[PET-OMat-S (machine-learned potential)] RbB₃S₅ (P1): formation energy = -0.65 eV atom⁻¹
[HSE06] trirutile MgBi₂O₆: calculated lowest direct bandgap = 1.042 eV [lab value: optical gap = 1.8 eV (at an unstated temperature, on a degenerate n-type polycrystal)]
[PET-MAD-S 1.6 (machine-learned potential)] SnBiTe3 (P21/m): bulk modulus K = 26 GPa
[r2SCAN+D3(BJ)-ATM] InSiGe₂C₃N (Pm), cell parameters taken from GaSiGe₂C₃N: m_e* = 0.37 m0